r²SCAN predicts that monoclinic Na5ReO6 (C2/m) has a formation energy of -1.91 eV atom⁻¹.
PBEsol predicts that orthorhombic W2MoSi6 (C222) has a formation energy of -0.44 eV atom⁻¹.
PBE gives tetragonal ordered Cd0.2Zn0.8S (I-4m2) a formation energy of -0.77 eV atom⁻¹.
SevenNet-0 (machine-learned potential) gives trigonal FePtNi4 (P3m1) a formation energy of 0.05 eV atom⁻¹.
PET-OMat-S (machine-learned potential) predicts that Ti2CrWC4 (R-3m) has a formation energy of -0.41 eV atom⁻¹.
PBE+D3(BJ) gives a two-dimensional (2D) nanosheet of monoclinic BiSb3SeTe5 (Cm) (1 layer) a formation energy of -0.09 eV atom⁻¹.
PET-OMat-S+D3(BJ) (machine-learned potential) gives a two-dimensional (2D) nanosheet of monoclinic BiInSe3 (P21/m) (1 layer) a formation energy of -0.38 eV atom⁻¹.
SCAN gives rhombohedral ScGaO3 (R-3) (remark: doubtful: it includes the strain energy of another functional's geometry) a formation energy of -2.90 eV atom⁻¹.
PBE+D3(BJ) predicts that zinc blende aluminum phosphide has a formation energy of -0.59 eV atom⁻¹. Measurements on it find a formation enthalpy of -39.8 kcal/mol (298 K).
PBEsol predicts that orthorhombic potassium zirconate (Pnma) has a formation energy of -2.55 eV atom⁻¹.
PBEsol gives tetragonal Cs2AgInBrCl5 (I4mm) a formation energy of -1.41 eV atom⁻¹.
r²SCAN gives wurtzite aluminum nitride (P63mc) a formation energy of -1.63 eV atom⁻¹. When it is measured, the formation enthalpy is -318 kJ/mol (298 K, Kubaschewski thermochemical tables).
PBEsol gives tetragonal YSc4N5 (I4/m) a formation energy of -2.01 eV atom⁻¹.
MACE-MPA-0 (machine-learned potential) predicts that tetragonal Ga2Sc2P3N (I4/mmm) has a formation energy of -0.68 eV atom⁻¹.
SevenNet-0 (machine-learned potential) predicts that rhombohedral MgZnSi2O6 (R3) has a formation energy of -2.45 eV atom⁻¹.
PBE+D4 predicts that GaAl2In2Sb5 (Cm) has a formation energy of -0.08 eV atom⁻¹.
PBE gives monoclinic ordered Hf0.5Ti0.5O2 (C2) a formation energy of -3.30 eV atom⁻¹. In experiments on HfTiO4 (orthorhombic alpha-PbO2 type, disordered, Pbcn), the formation enthalpy is -2034 kJ/mol (powder, 298 K, oxide-melt solution calorimetry with tabulated oxide enthalpies).
PBE predicts that monoclinic Pd2Au3Sb2Si3 (P2/m) (remark: doubtful: it includes the strain energy of another functional's geometry) has a formation energy of -0.01 eV atom⁻¹.
PBE predicts that low-cristobalite aluminium phosphate (C2221) (remark: doubtful: it includes the strain energy of another functional's geometry) has a formation energy of -2.59 eV atom⁻¹. As measured, AlPO4 (phase not stated) has a formation enthalpy of -1733.8 kJ/mol (single crystal, 298 K).
r²SCAN gives orthorhombic Y2ScAl2In3N8 (Cmm2) a formation energy of -0.90 eV atom⁻¹.
WC gives tetragonal TiAu4 (I4/m) (remark: doubtful: it includes the strain energy of another functional's geometry) a formation energy of -0.32 eV atom⁻¹.
MACE-MPA-0 (machine-learned potential) predicts that hexagonal TaSiC2 (P63mc) has a formation energy of 0.04 eV atom⁻¹.
SevenNet-0 (machine-learned potential) predicts that gamma-sodium aluminate has a formation energy of -2.62 eV atom⁻¹. Experiment gives NaAlO2 (Pna21) a formation enthalpy of -1133.1 kJ/mol (298 K).
PBEsol gives rhombohedral TiSn3S8 (R-3m) a formation energy of -0.62 eV atom⁻¹.
LDA predicts that SiGe (R-3m) has a formation energy of 0.01 eV atom⁻¹.
PW91 gives rhombohedral CsCd4P3 (R-3m) (remark: doubtful: it includes the strain energy of another functional's geometry) a formation energy of -0.20 eV atom⁻¹.
PBEsol gives monoclinic ZrTi3SO7 (Cm) a formation energy of -2.88 eV atom⁻¹.
PET-MAD-S 1.6 (machine-learned potential) predicts that tetragonal K2Ga3 (I4/mmm) has a formation energy of -0.24 eV atom⁻¹.
PBE predicts that BiSb3Se2Te4 (Cm) has a formation energy of -0.19 eV atom⁻¹.
rVV10 gives monoclinic SnGeS3 (P21/c) a formation energy of -0.52 eV atom⁻¹.
SevenNet-l3i5 (machine-learned potential) gives trigonal ZrSiC2 (P3m1) a formation energy of -0.05 eV atom⁻¹.
LDA predicts that LiI (Fm-3m) (remark: doubtful: it includes the strain energy of another functional's geometry) has a formation energy of -1.52 eV atom⁻¹. When LiI (Fm-3m) is measured, the formation enthalpy is -271.26 kJ/mol (298 K).